DFT results

With PBEsol, we obtain for Sn5Ge2Si3 (R3m) (at 1 GPa) a cell length a of 4.212 Å, a lattice constant c of 52.90 Å, a density ρ of 5.045 g/cm³, a mean nearest-neighbor separation of 2.557 Å, a min. Ge–1NN distance of 2.537 Å and a d$_{max}$ from Ge to its first coordination shell of 2.644 Å.
With PBEsol, we obtain for Ru$_{3}$Nb (I4/mmm) a ρ$_{ab}$ (phonon-limited, 300 K) of 16.60 uOhm cm, a phonon resistivity ρ$_{ph}$ parallel to c at room temperature of 14.42 uOhm cm, a total EPC strength λ of 0.719 and an electron mean free path (EMFP) at room temperature of 4.084 nm.
With GFN1-xTB (tight binding), we obtain for ZnBe$_{3}$Se$_{4}$ (P$\bar{4}$3m) (at 2.5 GPa) (remark: without LO-TO splitting) an ω$_{max}$(Γ) of 572 1/cm.
With PBEsol, we obtain for ZrSi$_{2}$ (Cmmm) a bulk resistivity at room temperature of 24.3 uOhm cm. In the lab, ZrSi2 (Cmcm) shows a resistivity of 35 μΩ cm (295 K).
With r²SCAN+D3(BJ), we obtain for Ac2SeSBr2 (P-4m2) (+1.5% biaxial strain in the (001) plane) an E$_{strained}$ − E$_{unstrained}$ of 4.895 meV/atom and a mean in-plane stress σ$_{∥}$ (positive = tensile) of 1.586 GPa.
Calculations on ordered Ge$_{0.7}$Si$_{0.3}$ (R3m) with MACE-MPA-0 (machine-learned potential) (remark: without LO-TO splitting) yield an ω$_{max}$(Γ) of 388 1/cm.
With r²SCAN+D3(BJ), we obtain for 3R-MoSSe ((0001)-plane biaxial strain: -1.5%) a cell length a of 3.189 Å, a lattice constant c of 19.08 Å, a density ρ of 6.138 g/cm³, a mean nearest-neighbor separation of 2.435 Å, a min. Se–1NN distance of 2.512 Å and a d$_{max}$ from Se to its first coordination shell of 2.512 Å.
With HSE12, we obtain for Rh$_{5}$W$_{3}$ (Amm2) an average volume per atom of 14.1 Å³ per atom.
Calculations on InS (P$\bar{6}$m2) with r²SCANh yield a calculated lowest direct band-gap energy E$_{dir}$ of 1.782 eV. Experimentally, InS (β, orthorhombic) has a smallest direct gap of 2.58 eV.
Calculations on Sn$_{2}$InAu (P4mm) with HSE06 (remark: doubtful: it relaxed to a cell whose proportions differ from the given one's by over 8%) yield a ΔE$_{f}$ of 0.02 eV/atom.
With r2SCAN, we obtain for AgLi$_{3}$Y$_{2}$Ba$_{2}$ (I4mm) a density ρ of 3.845 g/cm³, a mean nearest-neighbor separation of 3.269 Å, a cell length a of 5.517 Å, a lattice constant c of 16.49 Å, an average bond length from Ag to its 5 closest atoms of 3.127 Å and an average bond length from Li to its 5 closest atoms of 3.297 Å.
Calculations on PdMoTi (P4/nmm) with PET-OMAD-S (machine-learned potential) yield a softest optical mode frequency at q = 0 (negative if unstable) of 99.54 1/cm.